Task: estimate the LDA result for ZnPt2Co (P4mm).
Answer: M_orb for the most magnetic atomic species 0.042 Bohr magnetons

Q: What does HSE06 give for ZnPd4La (P-6m2) (remark: doubtful: it includes the strain energy of another functional's geometry)?
A: The total energy with respect to the Cmmm structure is 94.48 meV per atom.

Task: estimate the PBEsol result for Cu2TiCo2 (R-3m).
Answer: formation energy 0.1 eV per atom

Task: estimate the r²SCANh+SOC result for RbIBr2 (R-3m) (-1.2% [0001] uniaxial strain).
Answer: calculated minimum direct energy gap 2.978 eV

In the lab, unstrained NiErSb (F-43m) shows a volume of 20.55 Å³/atom (diffraction).
Q: What does PBEsol give for half-Heusler NiErSb (biaxial ε_∥ = +2%, (110) plane)?
A: The V/N is 21 Å^3/atom.

Task: estimate the PET-OMat-S (machine-learned potential) result for Nb3WPt4Si4 (Pm).
Answer: V/N 15 Å^3/atom

Q: What does r²SCAN give for PbPtSr (P213)?
A: The formation energy is -0.7 eV per atom.

Task: estimate the MS0 result for In3GaAl2As5P (Cm).
Answer: harmonic mean of the directional hole effective masses 0.161 m_e and median optical excitation energy 4.246 eV